{"formula": "Mn3Al2C (manganese aluminum carbide)", "sg": "P4132", "xc": "r2SCAN meta-GGA", "density [g/cm³]": 5.46, "cohesive energy [eV/atom]": 4.27, "states at Fermi level [per eV per atom]": 0.249}
{"formula": "Ca3ScMoO6 (calcium scandium molybdenum oxide)", "sg": "R-3c", "xc": "r2SCAN meta-GGA", "formation energy [eV/atom]": -2.98}
{"formula": "L12 SnPt3", "case": "start: HSE06", "xc": "G0W0@HSE06 with spin-orbit coupling", "margin of the class by G0W0 [eV]": 0.79}
{"formula": "CaSc2O4 (calcium scandium oxide)", "sg": "Fd-3m", "case": "(100) slab", "xc": "r2SCAN meta-GGA", "ionization energy [eV]": 5.39}
{"formula": "CuGaO3 (copper gallium oxide)", "sg": "Ibca", "xc": "r2SCAN meta-GGA", "volume [Å³/atom]": 9.8}
{"formula": "Mn3FeB16 (manganese iron boride)", "sg": "P2/m", "xc": "r2SCAN meta-GGA", "net magnetic moment [μB/atom]": 0.01}
{"formula": "PdVSe2 (palladium vanadium selenide)", "sg": "C2/m", "xc": "r2SCAN meta-GGA", "net magnetic moment [μB/atom]": 0.00}
{"formula": "Cu2AgAsS4", "sg": "I-4", "xc": "HSE06 hybrid DFT", "theoretical band gap [eV]": 0.86}
{"formula": "GaBeSiP3", "sg": "Cc", "xc": "r2SCAN+rVV10", "formation energy [eV/atom]": -0.46}
{"formula": "MgVSi2O6", "sg": "C2/c", "xc": "r2SCAN+U", "formation energy [eV/atom]": -2.94}
{"formula": "AlBO3", "sg": "C2/c", "experiment": "AlBO3 (R-3c): volume 7.91 Å³/atom (diffraction)", "xc": "r2SCAN meta-GGA", "volume [Å³/atom]": 11.0}
{"formula": "Zr5O3 (zirconium oxide)", "sg": "Pmc21", "xc": "r2SCAN meta-GGA", "volume [Å³/atom]": 15.5}